Simulation summary

| Compound | Symmetry | System | Theory | Remark | Result | lab value |
|---|---|---|---|---|---|---|
| AlRu4Nb2Ti | R-3m | Ru_Al[0] defect, supercell size: 32 atoms | HSE06 | - | density of states within about 0.4 eV of the Fermi level 0.234 states/eV per atom | - |
| BaMgGe | Cmcm | - | PBEsol | - | density of states within about 0.4 eV of the Fermi level 0.256 states/eV per atom | - |
| AlAgCoTi(110) surface | P4mm | 12.1 Å slab | SOGGA | doubtful: it includes the strain energy of another functional's geometry | surface energy 1.75 J/m² | - |
| Sr4Se3Te | I4/mmm | - | PBEsol | - | volume 31.4 Å³ per atom | - |
| GaAlPt4Sc6 | C2/m | - | MACE-MPA-0 (machine-learned potential) | - | transverse speed of sound in a polycrystal 2.179 km/s; elastic Debye temperature 272.5 K | - |
| Ni2SnSe3 | P-3m1 | - | SevenNet-l3i5 (machine-learned potential) | - | shear modulus (Hill average) 12.86 GPa; Young's modulus (Hill average) 34.25 GPa; elastic constant C11 73.17 GPa; elastic constant C12 35.49 GPa; elastic constant C13 20.98 GPa; elastic constant C33 34.63 GPa | - |
| VIn2MgO6 | R3 | Vac_V[0] defect, supercell size: 40 atoms | r²SCAN | - | density of states within about 0.4 eV of the Fermi level 0.257 states/eV per atom; spin polarisation near the Fermi level -43.46 %; net spin moment of the cell 1 μB; largest spin moment on one atom 0.221 μB | - |
| TlGeF2Br | P2_1/m | two-dimensional (2D) nanosheet, 2L | HSE06 | doubtful: the cell may not be fully relaxed | electron affinity 3.02 eV | - |
| Sn2NiCu2Au | C2/m | - | HSE03 | - | computed band gap 0.00 eV | - |
| ZnNbTi2 | I4/mmm | - | PET-MAD-S 1.6 (machine-learned potential) | - | formation energy -0.06 eV per atom | - |
| Sc2YN3 | Cmcm | C_N defect (next to 4 Sc and 1 Y), site fraction 1/18 | r2SCAN+SOC | - | substitution energy 4.40 eV | - |
| hexagonal Nb5Ge3 | - | V_Nb[0] defect (8-fold site), supercell size: 32 atoms | HSE06 | - | density of states within about 0.4 eV of the Fermi level 0.482 states/eV per atom | - |
| chalcopyrite cadmium tin phosphide | - | As_P defect, site fraction 1/16 | MS1 | - | computed widest gap near the Fermi level 0.701 eV; computed gap between filled and empty levels 0.701 eV | undoped CdSnP2 (I-42d): band gap 1.17 eV |
| A15 V3Pd | Pm-3n | Ca substituting for V, 1 in 24 | HSE06 | - | density of states within about 0.4 eV of the Fermi level 0.785 states/eV per atom | - |
| InSn | I41/amd | (110) surface, 5.1 Å film | BEEF-vdW | - | density of states within about 0.2 eV of the Fermi level 0.535 states/eV per atom | - |
| IrSb2(001) surface | P2_1/c | 9.1 Å slab | SCAN | doubtful: it includes the strain energy of another functional's geometry | surface energy 1.14 J/m² | - |
| MoTa3(101) surface | P4/nmm | 9.4 Å slab | HSE06 | - | work function 3.66 eV | - |
| LaCu3Ge2 | P63/mmc | (10-10) surface, 3.5 Å film | HSE12 | doubtful: it includes the strain energy of another functional's geometry | surface energy 1.14 J/m² | - |
| cubic rubidium hexafluorotitanate | - | - | HSE12s | - | computed widest gap near the Fermi level 7.913 eV; computed gap between filled and empty levels 7.913 eV | - |
| Sn4HfS9Se | Cm | - | HSEsol | - | computed band gap 1.34 eV | - |
| Cu3Au-type Ir3V | - | Mg_V defect, dopant: Mg, 25% | PBEsol+DMFT | - | largest lasting moment of a d shell in the paramagnet 0.122 μB; largest instantaneous moment of a d shell 1.814 μB | - |
| SrMnTeO6 | P312 | - | PBEsol | - | bulk modulus 106 GPa | - |
| chalcopyrite CdSiSb2 | - | - | WC | doubtful: it includes the strain energy of another functional's geometry | formation energy 0.12 eV per atom | - |
| Al4NiSc(110) surface | P2_1/m | 3.8 Å slab | PBEsol | - | surface energy 1.74 J/m² | - |
| Y2Pt2Bi | P4/mbm | - | HSE03+SOC | doubtful | density of states within about 0.2 eV of the Fermi level 0.382 states/eV per atom | - |
| In7P6Sb | Cm | Mg_In defect (site 5 of 7), site fraction 1/21 | PBEsol | - | substitution energy -0.39 eV | - |
| Mo2S2SeTe | - | As substituting for S (site 2 of 2) in a sheet, 25% As | LDA | doubtful | work function 5.23 eV | - |
| Cu6Ni3CoPt2 | Cm | - | r²SCAN | - | mean distance from Ni to its 12 nearest neighbours 2.556 Å; mean distance from Co to its 12 nearest neighbours 2.560 Å | - |
| PdV | Pnma | - | PBEsol | - | bulk modulus 217 GPa | - |
| hexagonal niobium diboride | - | - | SCAN | - | density of states within about 0.4 eV of the Fermi level 0.328 states/eV per atom | - |
| Al5Co4Mn | P4/mmm | - | PBEsol | - | formation energy -0.54 eV per atom | - |
| RbIrTe2 | R-3m | - | WC | - | mean electron effective mass 0.21 electron masses | - |